First-principles data

When Hf$_3$Zr$_2$C$_2$N$_3$ (R3m, No. 160) ((0001) plane strained biaxially by -0.8%) is calculated with PET-OMAD-S (machine-learned potential), the average volume per atom is 12 Å3/atom. In experiments on KCl (Fm-3m), the volume is 31.08 Å³/atom (298 K, diffraction). When KCl (potassium chloride) is calculated with PBEsol, the average volume per atom is 31 Å3/atom. When ordered Mg$_{0.5}$Zn$_{0.5}$O (P3m1, No. 156) (P3m1 chemical order, 17% hetero-pairs) is calculated with vdW-DF-C09 (remark: doubtful: it includes the strain energy of another functional's geometry), the energy measured from that of the P3m1 ordering with an unlike-pair fraction of 33% is 6.899 meV/atom. When Mg2LaNi9 (R-3m) (-1% biaxial strain in the (0001) plane) is calculated with optB88-vdW (remark: doubtful), the magnetization M is 0.1 μ_B/atom. When ordered Si$_{2.5}$Ge$_{0.5}$C$_2$ (R3m, No. 160) is calculated with r2SCAN+rVV10 (remark: doubtful: the cells may differ in a second way, such as a distortion that only some of them made, so their differences needn't come from the stated change), the density of states within about 0.2 eV of the Fermi energy is 0.157 states/eV per atom. We ran SevenNet-l3i5 (machine-learned potential) on CdPbH3F3 (Pmmm) and found that its K$_0$ is 30 GPa. We ran PBEsol on K4PtNi (R-3m) (+1% uniaxial strain along [1-100]) and found that its magnetization M is 0.0 μ_B/atom. In experiments on unstrained La2CoO4 (phase not stated), the ordered moment is 2.9 μB (single crystal, for Co, same in both magnetic phases, not corrected for zero-point reduction, neutron diffraction). We ran PBE on La2CoO4 (I4/mmm) (on the lattice of Nd2CoO4) and found that its density of states within about 0.2 eV of the Fermi energy is 0.340 states/eV per atom, its spin polarization near the Fermi level is -68.18 % and its largest local magnetic moment (spin contribution) is 1.391 Bohr magnetons. We ran AM05 on Ta2WCN2 (Pm) (+3.6% strain applied along the [001] axis) and found that its density of states within about 0.2 eV of the Fermi energy is 0.155 states/eV per atom. When Suzuki-type Li$_6$MgCl$_8$ (Fm-3m, No. 225) is calculated with PBE, the calculated bandgap is 6.1 eV. When La$_2$TiVO$_6$ (P4/mmm, No. 123) is calculated with MACE-MPA-0 (machine-learned potential) (remark: without LO-TO splitting), the highest Γ-point phonon frequency is 672 1/cm. When CdHgSTe (P3m1, No. 156) ((0001) plane strained biaxially by +0.8%) is calculated with Stillinger-Weber (force field), the lowest optical phonon frequency at Γ (imaginary shown as negative) is 55.63 1/cm. When MgCdZn2O4 (Amm2) (+2.4% biaxial strain in the (001) plane, other dimensions held) is calculated with PBEsol+D3, the calculated smallest valence-to-conduction band gap at the same k-point is 0.744 eV. In the lab, CaGeO3 (Pnma) shows a volume of 10.32 Å³/atom (diffraction). When orthorhombic calcium metagermanate perovskite is calculated with r2SCAN, the average volume per atom is 10 Å3/atom. When ordered WSe$_{0.5}$Te$_{1.5}$ (P3m1, No. 156) is calculated with r2SCAN (remark: doubtful: it includes the strain energy of another functional's geometry), the ΔE$_f$ is -0.2 eV per atom. When In$_2$Ga$_2$AlSb$_5$ (R3m, No. 160) is calculated with PET-OMat-S (machine-learned potential), the average volume per atom is 33 Å3/atom.